Calculated properties

PET-OMat-S (machine-learned potential) gives AlIn2NSb2 (#156) (remark: without LO-TO splitting) a highest optical phonon frequency at Γ of 657 cm-1.
vdW-DF2 predicts that NiAs-type BaO (+1% biaxial strain in the (10-10) plane) (remark: without LO-TO splitting) has a highest optical phonon frequency at Γ of 400 cm-1. Experiment gives unstrained BaO (Fm-3m) a highest zone-centre phonon of 146 cm⁻¹ (infrared TO mode).
DFT (r2SCAN) gives K2LiScI2Br4 (I4/m) (+0.75% biaxial strain in the (110) plane) (remark: without LO-TO splitting) a highest optical phonon frequency at Γ of 260 cm-1.
rev-vdW-DF2 predicts that SnHfTe4 (#12) (remark: without LO-TO splitting) has a highest optical phonon frequency at Γ of 166 cm-1.
DFT (PBEsol) gives Hg6MgTe7 (#160) (remark: without LO-TO splitting) a highest optical phonon frequency at Γ of 253 cm-1.
HSE06+D3 gives AuCOBr (#59) (remark: without LO-TO splitting) a highest optical phonon frequency at Γ of 2256 cm-1.
DFT (r2SCAN) gives CoFe4Cr (#216) (remark: without LO-TO splitting) a highest optical phonon frequency at Γ of 460 cm-1.
SevenNet-l3i5 (machine-learned potential) predicts that NiIrZrZn (#216) (on the lattice of MgZrIrNi) (remark: without LO-TO splitting) has a highest optical phonon frequency at Γ of 125 cm-1.